SmAuSi [P4/nmm]
functional: MACE-MPA-0 (machine-learned potential)
average volume per atom: 22 Å³ per atom

ordered InTe₀.₅Se₀.₅, 2D sheet
functional: PBE
a-axis lattice constant: 4.237 Å
mean distance to the closest neighbouring atom: 2.779 Å
thickness between the outermost atoms: 5.479 Å
shortest bond length from Te to its first coordination sphere: 2.850 Å
maximum first-shell bond length around tellurium: 2.850 Å

spinel MgGa₂O₄ [No. 227]
functional: B3LYP
computed electronic band gap: 5.4 eV

HfSiO₄ [No. 65]
functional: SCAN
electron effective mass m*: 0.56 m_e

ordered Zr₀.₂₅Hf₀.₇₅O₂ [No. 47]
functional: PBEsol
ρ: 8.336 g cm⁻³
mean distance to the closest neighbouring atom: 2.085 Å
a-axis lattice constant: 3.220 Å
lattice constant b: 6.830 Å
lattice constant c: 6.836 Å
⟨d⟩ from the Hf site to its 6 NNs: 2.086 Å

K₄SrSe₂I₂ [No. 123]
functional: PET-OMat-S (machine-learned potential)
ΔEf: -1.3 eV per atom

SnMgSSe [No. 187], pressurized to 4 GPa
functional: rev-vdW-DF2
mean density of states in a window of roughly ±0.2 eV centred on EF: 0.324 states/eV per atom

Pb₃SnTi₂O₉ [No. 99]
functional: SevenNet-l3i5 (machine-learned potential)
lowest zone-center optical phonon frequency (negative if imaginary): 15.85 cm-1

orthorhombic CaCl₂ [No. 58]
functional: PBEsol
ε(0): 7
experimental value: static permittivity 10.5 (deformed rutile)

HfSSe [No. 156], ε_[11-20] = +1%, uniaxial
functional: PBE+D3(BJ)
computed electronic band gap: 0.6 eV

ordered CrI₀.₅Br₂.₅, 2D sheet
functional: PBEsol
highest spin moment of any atom: 2.751 Bohr magnetons

SnC [No. 186], ε_biax = +3% in the (0001) plane, all other strains zero
functional: GLLB-SC
electron effective mass m*: 0.05 m_e

ordered In₀.₅GaAl₀.₅Se₃ [No. 8]
functional: HSE06@PBE
computed direct gap Eg,dir: 0.993 eV

Sn₃As₄ [No. 176]
functional: PBE
mean density of states in a window of roughly ±0.4 eV centred on EF: 0.289 states/eV per atom

ordered Sn₀.₅Si₀.₅O₂ [No. 109]
functional: PBE
directional harmonic mean hole mass ⟨1/mh*⟩⁻¹: 1.426 m_e

ordered Mo₀.₅W₀.₅O₃ [No. 99], ε_[110] = -1.2%, uniaxial
functional: PBE
remark: doubtful: the cells may differ in a second way, such as a distortion that only some of them made, so their differences needn't come from the stated change
electron effective mass m*: 0.32 m_e

Sb₂Se₂Te [No. 166], ε_[1-100] = -1.5%, uniaxial
functional: PBE+D3(BJ)
average volume per atom: 28 Å³ per atom
experimental value: unstrained Sb2Se2Te (R3m): volume 28.79 Å³/atom (diffraction)

PbF2 [Fm-3m], +3% biaxial strain in the (111) plane
functional: HSE06@PBE
computed electronic band gap: 5.7 eV
experimental value: unstrained PbF2 (Fm-3m): band gap 5.84 eV (298 K, reflectance)

ordered Sn₀.₂₅Si₀.₂₅Ge₀.₅ [No. 12], under biaxial strain of +2% in the (001) plane
functional: PBE
maximum first-shell bond length around germanium: 2.701 Å
out-of-plane strain normal to (001): -1.176 %

zinc-blende HgSe, ε_biax = +1.5% in the (001) plane, all other strains zero
functional: LDA
computed electronic band gap: 0.0 eV
experimental value: unstrained HgSe (F-43m): band gap 0.0 eV (zero-gap material)

ordered GaP₀.₅As₀.₅ [No. 156]
functional: PBE
directional harmonic mean hole mass ⟨1/mh*⟩⁻¹: 0.171 m_e

Mn₂GeMoO₇ [No. 8], under biaxial strain of -2% in the (001) plane
functional: PBEsol
maximum first-shell bond length around germanium: 1.784 Å
out-of-plane strain normal to (001): 2.189 %

Al₂NP [No. 26]
functional: PBE
directional harmonic mean hole mass ⟨1/mh*⟩⁻¹: 0.458 m_e
VRH shear modulus G: 65.99 GPa
E_Hill: 167.7 GPa
Poisson's ratio (Voigt–Reuss–Hill average): 0.271
Vickers hardness (empirical model): 9.965 GPa

ordered Mg₀.₂₅Zn₀.₇₅O [No. 38]
functional: r2SCAN+D3(BJ)
average volume per atom: 12 Å³ per atom